Task: estimate the CHGNet 0.3.0 (machine-learned potential) result for In7PAs6 in R3m.
Answer: volume per atom 29.2 Å³ per atom

Q: What does r2SCAN give for cubic Zn4OTe3 in P-43m ((001) plane strained biaxially by -1.5%)?
A: The volume per atom is 23.2 Å³ per atom.

When SBr (Aea2) at ambient pressure is measured, the volume is 30.02 Å³/atom (diffraction).
Q: What does LDA give for orthorhombic SBr in Aea2 (external pressure of 4 GPa) (remark: doubtful: it relaxed to a cell whose proportions differ from the given one's by over 8%)?
A: The volume per atom is 21.1 Å³ per atom.

Q: What does r2SCAN give for tetragonal Co3CuAl2 in P4mm ((001) plane strained biaxially by +1.5%)?
A: The volume per atom is 11.7 Å³ per atom.

Task: estimate the PET-MAD-S 1.6 (machine-learned potential) result for half-Heusler TaRhSn ((001) plane strained biaxially by +1.5%).
Answer: volume per atom 19.7 Å³ per atom

Q: What does r2SCAN give for Ni3Sn-type LaAl3 in P6_3/mmc?
A: The volume per atom is 22.5 Å³ per atom.

Task: estimate the LDA result for orthorhombic ordered Si0.5Ge0.5 in Pnnm.
Answer: volume per atom 20.7 Å³ per atom

Task: estimate the PBEsol result for V2Mn3Si in R-3m.
Answer: volume per atom 11.7 Å³ per atom

Q: What does HSE06 give for rhombohedral Hf2WSn3 in R-3m?
A: The volume per atom is 20.9 Å³ per atom.

Task: estimate the r2SCAN result for Pt3Cu2Ga in P2/m.
Answer: volume per atom 13.8 Å³ per atom

Q: What does HSE06 give for tetragonal MgIr2Ga in P4/mmm ((100) plane strained biaxially by -0.75%)?
A: The volume per atom is 13.8 Å³ per atom.

Q: What does SCAN+rVV10 give for orthorhombic Ti4C3 in Cmmm?
A: The volume per atom is 11.4 Å³ per atom.